Calculated properties

Crystal & Space group & Case & Theory & Remark & Net magnetic moment [μB per atom] & observed \\
\hline
hexagonal Co-Cu-In compound CoCuIn₂ & P6̄m2, No. 187 & - & revPBE & - & 0.2 & - \\
rhombohedral Li₃Fe₃MnO₈ (lithium iron manganese oxide) & R3̄m, No. 166 & - & r2SCAN & - & 0.8 & - \\
monoclinic MnPS₃ & C2/m, No. 12 & uniaxial strain ε = -0.75% along [010] & LDA & - & 0.0 & - \\
Li2MnCl4 & Fmmm & +3% biaxial strain in the (001) plane & PBE & - & 0.0 & - \\
SrPbRu2O6 & Pmma & Pmma order with 33% unlike pairs & HSE06 & - & 0.4 & - \\
NbMo2ReS8 & P-6m2 & - & revPBE & - & 0.0 & - \\
L10 CoPt & - & ferromagnetic (100) planes stacked antiferromagnetically & r2SCAN & - & 0.0 & CoPt (P4/mmm): net moment 1.2 μB/atom \\
Sr2TiMnO6 & P4/mmm & -0.8% biaxial strain in the (001) plane & PBE & not the ground state & 0.3 & - \\